DFT results

| Formula | Symmetry | System | Theory | Remark | Result | measured |
|---|---|---|---|---|---|---|
| Hf2NiCu3Al2 | P3m1 | - | PET-OMat-S (machine-learned potential) | - | shear modulus (Hill average) 68.98 GPa; Young's modulus (Hill average) 176.6 GPa; elastic constant C11 228.0 GPa; elastic constant C12 96.25 GPa; elastic constant C13 78.71 GPa; elastic constant C33 243.5 GPa | - |
| BeMg₂SSe₂ | Imm2, no. 44 | - | PBEsol | - | formation energy -1.08 eV/atom | - |
| ordered Hf₀.₅Zr₀.₅B₂ | P6/mmm, no. 191 | m/n superlattice, m = 2, n = 2 | LDA | - | density of states within about 0.4 eV of the Fermi level 0.098 states/eV per atom | - |
| Nb₄Mn₃Fe | Pmmm, no. 47 | - | PBEsol | - | volume 13.8 Å³/atom | - |
| Po3P2 | R-3m | - | r2SCAN+D4 | doubtful | density of states within about 0.4 eV of the Fermi level 0.277 states/eV per atom | - |
| Zn₂VSe₄ | I-4, no. 82 | - | AM05 | - | magnetic moment 0.14 μB/atom | - |
| MnCoRu4Sb2 | P4/mmm | 2 + 2 superlattice | PBEsol | not the ground state | formation energy 0.12 eV/atom | - |
| CsScCdS₃ | Cmcm, no. 63 | - | PBEsol | - | onset of strong absorption (10 per μm) 2.654 eV; reflectance at 589 nm 24.87 %; refractive index at 589 nm 2.985; extinction coefficient at 589 nm 0.107; refractive index at 193 nm 1.845; extinction coefficient at 193 nm 1.443 | - |
| W₂IrRh | Pmma, no. 51 | m/n superlattice, m = 2, n = 2 | r²SCAN | - | volume 14.8 Å³/atom | - |
| Rh₂PtTi₂Al₂ | P2₁/m, no. 11 | m/n superlattice, m = 2, n = 2 | LDA | doubtful: the gap is so narrow that the bands may be crossed or inverted | computed band gap 0.03 eV | - |
| Mo₄AlRuN₂ | P-6m2, no. 187 | m/n superlattice, m = 2, n = 2 | AM05 | - | density of states within about 0.4 eV of the Fermi level 0.677 states/eV per atom | - |
| zinc-blende ZnSe | F-43m, no. 216 | - | HSE06 | - | volume 23.1 Å³/atom | volume 22.76 Å³/atom (diffraction) |
| ZrTiO4 | Pmma | 2 + 2 superlattice | HSE06+BSE | - | binding energy of the lowest direct exciton 0.503 eV; refractive index at 589 nm with excitons 2.465 | ZrTiO4 (Pbcn): refractive index 2.2 (film, at 500 nm) |
| AlSbGa₂Se₄Te₂ | R3m, no. 160 | m/n superlattice, m = 2, n = 2 | rev-vdW-DF2 | - | volume 26.9 Å³/atom | - |
| NbMoSe4 | P3m1 | 3 + 3 superlattice | r2SCAN+D3(BJ) | - | formation energy -0.85 eV/atom | - |
| GeP | - | 2D slab, two monolayers stacked with a 180° twist, phosphorus above germanium | HSE06+D3 | - | computed band gap 1.39 eV | - |